- Na₃Si₁₇ (space group Fd3̄m): r2SCAN0 a-axis lattice constant 14.652 Å; vs lab value: a = 14.712 Å (clathrate-II, 300 K, synchrotron powder XRD)
- alpha-Al₂O₃: HSEsol calculated band gap E_g 8.29 eV; vs lab value: optical gap 8.8 eV (corundum (alpha), 300 K, optical spectroscopy)
- Lu₅In₃ (space group P6₃/mcm): vdW-DF-cx enthalpy of formation -0.36 eV/atom
- rhombohedral Bi2Te3 (space group R-3m): optB86b-vdW G_iso 18.3 GPa, Young's modulus (isotropic average) 45.3 GPa, isotropic transverse contraction ratio 0.238, single-crystal elastic constant C11 65.8 GPa, single-crystal elastic constant C12 16.8 GPa, single-crystal elastic constant C13 19.1 GPa; vs lab value: shear modulus 18 GPa (polycrystal, 300 K, resonant ultrasound), Young's modulus 32 GPa, C11 68.47 GPa (single crystal, 300 K, sound velocity), C12 21.77 GPa (single crystal, 300 K), C13 27.04 GPa (single crystal, 300 K, sound velocity)
- rocksalt SrTe (space group Fm3̄m): MS2 single-crystal elastic constant C33 85.1 GPa, single-crystal elastic constant C44 15.7 GPa, single-crystal elastic constant C66 15.7 GPa
- Pd2ZrSn (space group Fm-3m): rev-vdW-DF2 enthalpy of formation -0.75 eV/atom
- Lu (space group P63/mmc): revPBE spin magnetic moment μ_S on the lutetium atom 0.00 μ_B
- CoP₃ skutterudite: r2SCAN+D4 enthalpy of formation -0.54 eV/atom; vs lab value: formation enthalpy -65 kcal/mol, or -0.705 eV/atom (298 K)
- CaGeO₃ perovskite (space group Pnma): HSE06+D3 enthalpy of formation -2.46 eV/atom; vs lab value: CaGeO3 (triclinic, P-1): formation enthalpy -1285.3 kJ/mol (298 K)
- B2 ScPd: vdW-DF3-opt2 a-axis lattice constant 3.281 Å; vs lab value: a = 3.282 Å (CsCl type)
- RDP (RbH₂PO₄) (space group I4̄2d): PBEsol a-axis lattice constant 7.601 Å, cell length c 7.220 Å; vs lab value: a = 7.608, c = 7.298 Å (H2_2)
- 3C-SiC (space group F-43m): MS2 enthalpy of formation -0.25 eV/atom; vs lab value: formation enthalpy -65.3 kJ/mol (β, cubic, 298 K)
- A15 Zr3Au (space group Pm-3n): PBE+D3 a-axis lattice constant 5.451 Å; vs lab value: a = 5.486 Å (diffraction)
- PrLuSe₃ (space group Cmcm): revPBE enthalpy of formation -1.80 eV/atom
- cubic RbBH₄ (space group F4̄3m): BEEF-vdW enthalpy of formation -0.40 eV/atom; vs lab value: RbBH4 (Fm-3m): formation enthalpy -246 kJ/mol (298 K)
- CeTe₃ (space group Cmcm): vdW-DF-cx enthalpy of formation -0.98 eV/atom
- Li₂In₂SiSe₆ (space group Cc), on the r2SCAN+rVV10 structure: LC-ωPBE calculated band gap E_g 7.11 eV; vs lab value: band gap 2.54 eV (powder)
- 1T-ZrS₂: BLYP (remark: it relaxed far from the starting structure; the highest polar mode's) long-wavelength transverse optical (TO) phonon frequency 313 cm⁻¹
- bromellite (BeO): LAK single-crystal elastic constant C33 496 GPa, single-crystal elastic constant C44 151 GPa, single-crystal elastic constant C66 175 GPa; vs lab value: C33 494 GPa (bromellite, 298 K), C44 153 GPa (bromellite), C66 163 GPa (single crystal)
- rocksalt MgS: revPBE+D3 atomic volume 16.8 Å³/atom; vs lab value: volume 17.61 Å³/atom (diffraction)
- GdScS3 (space group Pnma): HSE06+D3 calculated band gap E_g 2.71 eV; vs lab value: band gap 2.1 eV (optical band gap)
- GdB₆ (space group Pm3̄m): BLYP G_iso 97.0 GPa, Young's modulus (isotropic average) 242 GPa, isotropic transverse contraction ratio 0.248, single-crystal elastic constant C11 440 GPa, single-crystal elastic constant C12 20.3 GPa, single-crystal elastic constant C13 20.3 GPa; vs lab value: Young's modulus 209 GPa (polycrystal, 96.7% dense), C11 467 GPa (single crystal, 200 K, ultrasonic), C12 51 GPa (single crystal, 200 K, ultrasonic)
- sulvanite Cu₃VS₄ (space group P4̄3m): B3LYP enthalpy of formation -0.77 eV/atom
- B1 LaTe: MS2 enthalpy of formation -1.68 eV/atom; vs lab value: formation enthalpy -279.2 kJ/mol (298 K, Knudsen effusion mass spectrometry)